DFT results

formula & symmetry & system & theory & remark & highest phonon wavenumber at q = 0 (without LO–TO splitting) [cm⁻¹] & lab value \\
\hline
cubic ordered Mg$_{0.5}$Zn$_{0.5}$Al$_{2}$S$_{4}$ & #216 & - & PBEsol & without LO-TO splitting & 435 & - \\
hexagonal BaClH & #194 & - & PET-OMAD-S (machine-learned potential) & without LO-TO splitting & 907 & - \\
CdZnO2 & P3m1 & on the lattice of HgZnO2 & PBEsol & without LO-TO splitting & 513 & - \\
InSb-I & - & (111) in-plane biaxial strain of +2% & PBE & without LO-TO splitting & 163 & unstrained InSb (F-43m): highest zone-centre phonon 184.8 cm⁻¹ \\
trigonal PbSe$_{3}$Sn$_{2}$ & #164 & uniaxially strained by -4.5% along [0001], zero transverse strain & PBEsol & without LO-TO splitting & 165 & - \\
MoSi2-type FeAl2 & I4/mmm & - & PBEsol & without LO-TO splitting & 467 & - \\
rhombohedral B$_{2}$HfMgO$_{6}$ & #148 & - & PBEsol & without LO-TO splitting & 1226 & - \\
wurtzite InP & P63mc & - & PBEsol & without LO-TO splitting & 326 & InP (zinc blende (B3), F-43m): highest zone-centre phonon 306.9 cm⁻¹ (confocal micro-Raman) \\
L12 Fe$_{3}$Ge & - & - & r2SCAN & without LO-TO splitting & 297 & - \\
NaCuSe & P4/nmm & -1% uniaxial strain along [110] & PBEsol & without LO-TO splitting & 197 & - \\
MoSeTe & - & two-dimensional (2D) nanosheet & PBEsol & without LO-TO splitting & 327 & - \\
tetragonal AlO$_{3}$Sc & #140 & - & SevenNet-l3i5 (machine-learned potential) & without LO-TO splitting & 857 & - \\
rutile (O$_{2}$Ti) & - & (001) in-plane biaxial strain of -3% & PW91 & without LO-TO splitting & 830 & unstrained O2Ti (rutile, P42/mnm): highest zone-centre phonon 826 cm⁻¹ (Raman) \\
orthorhombic ordered In$_{0.5}$Al$_{0.25}$Ga$_{0.25}$P$_{0.75}$As$_{0.25}$ & #25 & - & r2SCAN & without LO-TO splitting & 394 & - \\
Ti & P6/mmm & +1% uniaxial strain along [11-20], other dimensions held & PET-OMAD-S (machine-learned potential) & without LO-TO splitting & 204 & - \\
orthorhombic ordered Sn$_{0.5}$Si$_{0.5}$O$_{2}$ & #65 & (001) in-plane biaxial strain of -0.75% & PBE & without LO-TO splitting & 817 & - \\
rhombohedral Al$_{2}$BaO$_{6}$Zr & #155 & - & rigid-ion Morse (force field) & without LO-TO splitting & 866 & - \\
YGa4N5 & R-3m & - & PET-MAD-S 1.6 (machine-learned potential) & without LO-TO splitting & 687 & - \\
trigonal Al$_{3}$AsPSb & #156 & - & PBEsol & without LO-TO splitting & 414 & - \\
tetragonal Cu$_{2}$FP & #115 & - & PET-MAD-S 1.6 (machine-learned potential) & without LO-TO splitting & 423 & - \\
trigonal Te & - & (0001) in-plane biaxial strain of +1% & PBEsol+D3(BJ) & without LO-TO splitting & 128 & unstrained Te (crystalline tellurium, P3121): highest zone-centre phonon 142 cm⁻¹ (Raman scattering) \\
tetragonal O$_{4}$ScTa & #119 & - & LDA & without LO-TO splitting & 688 & - \\
zincite (OZn) & - & - & PBE & without LO-TO splitting & 511 & highest zone-centre phonon 552 cm⁻¹ (the silent B1 mode, at 10 K, by inelastic neutron scattering, on a single crystal) \\
Sn2GeSeTe2 & P3m1 & - & PBE & without LO-TO splitting & 161 & - \\